Calculated properties

Formula & Symmetry & Case & Theory & Remark & Result & expt. \\
\hline
In$_4$NP$_2$As & Pmm2 & ordered Pmm2 structure with 29% unlike-atom pairs & r2SCAN & - & a 4.063 Å; unit-cell edge length b 4.065 Å; c-axis lattice parameter 11.34 Å; mass per unit volume 5.410 g/cm³; mean nearest-neighbour (NN) spacing 2.445 Å & - \\
intermetallic Pd$_5$SnPb & P4/mmm & +1% uniaxial strain parallel to [001] & r2SCAN & - & a 4.034 Å; c-axis lattice parameter 7.727 Å; mass per unit volume 11.33 g/cm³; mean nearest-neighbour (NN) spacing 2.788 Å; smallest first-neighbour distance of lead 2.780 Å; longest Pb–X distance (X = first-shell neighbor) 2.780 Å & - \\
hafnium tin oxide Hf$_2$SnO & Fdd2 & external pressure of 2 GPa & r2SCAN & - & a 5.688 Å; unit-cell edge length b 9.575 Å; c-axis lattice parameter 10.54 Å; mass per unit volume 11.38 g/cm³; mean nearest-neighbour (NN) spacing 2.328 Å; smallest first-neighbour distance of tin 3.065 Å & - \\
vanadium nickel germanide VNi$_2$Ge & I4/mmm & - & PBEsol & - & a 3.701 Å; c-axis lattice parameter 6.870 Å; mass per unit volume 8.502 g/cm³; mean nearest-neighbour (NN) spacing 2.525 Å & - \\
VW3 & Immm & - & r2SCAN & - & a 3.131 Å; unit-cell edge length b 4.425 Å; c-axis lattice parameter 8.820 Å; mass per unit volume 16.38 g/cm³; mean nearest-neighbour (NN) spacing 2.700 Å; smallest first-neighbour distance of vanadium 2.696 Å & - \\
ordered Rb$_{0.5}$K$_{0.5}$CuC$_2$ & P$\bar{4}$m2 & external pressure of 6 GPa & HSE06 & - & a 4.872 Å; c-axis lattice parameter 6.461 Å; mass per unit volume 3.245 g/cm³; mean nearest-neighbour (NN) spacing 1.819 Å; smallest first-neighbour distance of rubidium 3.062 Å; longest Rb–X distance (X = first-shell neighbor) 3.062 Å & - \\
MgZr$_3$Ir$_2$NiIn$_2$ & Amm2 & - & r2SCAN & - & a 3.350 Å; unit-cell edge length b 13.13 Å; c-axis lattice parameter 7.493 Å; mass per unit volume 9.784 g/cm³; mean nearest-neighbour (NN) spacing 2.682 Å & - \\
C$_5$N$_4$ & R3c & - & HSE06+D3 & - & a 8.991 Å; c-axis lattice parameter 11.59 Å; mass per unit volume 1.425 g/cm³; mean nearest-neighbour (NN) spacing 1.185 Å; smallest first-neighbour distance of nitrogen 1.147 Å; longest N–X distance (X = first-shell neighbor) 1.148 Å & a = 9.062, c = 11.625 Å \\
CsRhS2 & R3m & - & r2SCAN & - & a 3.732 Å; c-axis lattice parameter 22.43 Å; mass per unit volume 5.523 g/cm³; mean nearest-neighbour (NN) spacing 2.657 Å & - \\
HfWCSi & R3m & external pressure of 10 GPa & r2SCAN & - & a 3.193 Å; c-axis lattice parameter 18.49 Å; mass per unit volume 12.28 g/cm³; mean nearest-neighbour (NN) spacing 2.263 Å; smallest first-neighbour distance of hafnium 2.221 Å; longest Hf–X distance (X = first-shell neighbor) 2.221 Å & - \\
ordered ZnSe$_{0.25}$Te$_{0.5}$S$_{0.25}$ & Cm & - & HSE06 & - & a 15.35 Å; unit-cell edge length b 4.142 Å; c-axis lattice parameter 7.145 Å; mass per unit volume 5.188 g/cm³; mean nearest-neighbour (NN) spacing 2.471 Å; conventional-cell β 117.8 degrees & - \\
barium tantalum chromium oxide Ba$_3$Ta$_2$CrO$_9$ & P$\bar{3}$m1 & -2% uniaxial strain parallel to [0001] & r2SCAN & - & a 5.754 Å; c-axis lattice parameter 6.881 Å; mass per unit volume 8.163 g/cm³; mean nearest-neighbour (NN) spacing 2.164 Å; smallest first-neighbour distance of chromium 2.026 Å; longest Cr–X distance (X = first-shell neighbor) 2.026 Å & - \\
intermetallic MgNi$_4$Ga$_3$ & R$\bar{3}$m & external pressure of 8 GPa & r2SCAN & - & a 4.044 Å; c-axis lattice parameter 19.78 Å; mass per unit volume 8.327 g/cm³; mean nearest-neighbour (NN) spacing 2.422 Å; smallest first-neighbour distance of gallium 2.370 Å; longest Ga–X distance (X = first-shell neighbor) 2.901 Å & - \\
Fe$_2$Rh$_8$Zn$_2$SnPb$_3$ & I4/mmm & +0.8% uniaxial strain parallel to [001] & PBEsol & - & a 5.923 Å; c-axis lattice parameter 13.94 Å; mass per unit volume 12.27 g/cm³; mean nearest-neighbour (NN) spacing 2.707 Å; smallest first-neighbour distance of lead 2.731 Å; longest Pb–X distance (X = first-shell neighbor) 2.961 Å & - \\
intermetallic Ni$_2$AgSn & Ama2 & external pressure of 4 GPa & r2SCAN & - & a 4.376 Å; unit-cell edge length b 9.632 Å; c-axis lattice parameter 5.373 Å; mass per unit volume 10.09 g/cm³; mean nearest-neighbour (NN) spacing 2.581 Å & - \\
AgSbS$_2$ & Pnma & external pressure of 3 GPa & HSE06 & - & a 6.062 Å; unit-cell edge length b 3.806 Å; c-axis lattice parameter 15.42 Å; mass per unit volume 5.484 g/cm³; mean nearest-neighbour (NN) spacing 2.457 Å; mean distance between the silver site and the 4 closest atoms 2.545 Å & AgSbS2 (miargyrite, C2/c) at ambient pressure: density 5.25 g/cm³ (specific gravity of mineral) \\
intermetallic AuNi$_5$ & C2/m & external pressure of 16 GPa & PBEsol & - & a 8.164 Å; unit-cell edge length b 2.544 Å; c-axis lattice parameter 6.877 Å; mass per unit volume 12.49 g/cm³; mean nearest-neighbour (NN) spacing 2.391 Å; mean distance between the nickel site and the 12 closest atoms 2.477 Å & - \\
ordered InP$_{0.25}$As$_{0.5}$Sb$_{0.25}$ & P$\bar{4}$m2 & - & r2SCAN & - & a 4.367 Å; c-axis lattice parameter 12.30 Å; mass per unit volume 5.392 g/cm³; mean nearest-neighbour (NN) spacing 2.649 Å & - \\
β-KrF$_2$ & P4$_2$/mnm & - & HSE06+D3 & - & a 4.651 Å; c-axis lattice parameter 5.851 Å; mass per unit volume 3.196 g/cm³; mean nearest-neighbour (NN) spacing 1.878 Å; smallest first-neighbour distance of krypton 1.878 Å; longest Kr–X distance (X = first-shell neighbor) 1.878 Å & a = 4.585, c = 5.827 Å (193 K); KrF2 (tetragonal): density 3.24 g/cm³ (298 K) \\
C$_2$I$_4$O$_2$Pt$_2$ & C2/c & external pressure of 2 GPa & r2SCAN+D3(BJ) & - & a 10.18 Å; unit-cell edge length b 8.523 Å; c-axis lattice parameter 12.44 Å; mass per unit volume 6.285 g/cm³; mean nearest-neighbour (NN) spacing 1.875 Å; smallest first-neighbour distance of iodine 2.620 Å & - \\
ordered Si$_{1.5}$Ge$_{0.5}$C$_3$ & Cm & -1.2% uniaxial strain parallel to [100] & r2SCAN & - & a 10.03 Å; unit-cell edge length b 3.015 Å; c-axis lattice parameter 7.393 Å; mass per unit volume 3.885 g/cm³; mean nearest-neighbour (NN) spacing 1.718 Å; smallest first-neighbour distance of silicon 1.874 Å & - \\
lead cadmium tin telluride Pb$_2$CdSnTe$_4$ & R3m & - & HSE06 & - & a 4.509 Å; c-axis lattice parameter 43.95 Å; mass per unit volume 7.441 g/cm³; mean nearest-neighbour (NN) spacing 3.131 Å; smallest first-neighbour distance of cadmium 3.013 Å; longest Cd–X distance (X = first-shell neighbor) 3.157 Å & - \\
cesium uranium copper selenide CsUCuSe$_3$ & Cmcm & (100) biaxial strain, ε = +0.5% & PBEsol & - & a 4.030 Å; unit-cell edge length b 15.89 Å; c-axis lattice parameter 10.55 Å; mass per unit volume 6.602 g/cm³; mean nearest-neighbour (NN) spacing 2.677 Å; smallest first-neighbour distance of uranium 2.792 Å & CsUCuSe3 (Cmcm): a = 4.144 Å (153 K, on the paper's own axes) \\
barium palladium phosphide BaPd$_2$P$_2$ & C2/m & external pressure of 3 GPa & r2SCAN & doubtful: a label or description may not fit the structure that was computed & a 6.186 Å; unit-cell edge length b 6.182 Å; c-axis lattice parameter 10.38 Å & - \\